{"formula": "MgAl", "sg": "R-3m", "xc": "GGA-PBE", "density of states N(E) averaged over approximately E_F ± 0.4 eV [states/eV per atom]": 0.426}
{"formula": "HgCdSe₂", "sg": "P3m1", "xc": "PET-OMat-S (machine-learned potential)", "V/N [Å3/atom]": 30}
{"formula": "Ge9Si5", "sg": "R3m", "case": "-1.6% biaxial strain in the (0001) plane", "xc": "GGA-PBEsol", "out-of-plane strain ε_⊥ for the (0001) orientation [%]": 0.647}
{"formula": "TlNiSnO₄", "sg": "P-3m1", "xc": "PBE+U", "calculated E_CBM − E_VBM over the mesh k-points only (may exceed the true E_g, taken as 0 if below 0.1 eV) [eV]": 0.41}
{"formula": "wurtzite indium(III) arsenide", "sg": "P6₃mc", "case": "+1% biaxial strain parallel to (0001)", "xc": "GFN1-xTB (tight binding)", "lowest zone-center optical phonon frequency (negative if imaginary) [cm⁻¹]": 17.45}
{"formula": "zinc-blende boron phosphide", "sg": "F-43m", "xc": "GGA-PBEsol", "V/N [Å3/atom]": 12, "expt.": "volume = 11.68 Å³/atom (diffraction)"}
{"formula": "Ga₅N₂P₂As", "sg": "I-4m2", "xc": "BLYP", "remark": "doubtful", "density of states N(E) averaged over approximately E_F ± 0.2 eV [states/eV per atom]": 0.027}
{"formula": "cubic perovskite CaMoO3", "sg": "Pm-3m", "xc": "GGA-PBEsol", "density of states N(E) averaged over approximately E_F ± 0.2 eV [states/eV per atom]": 0.348}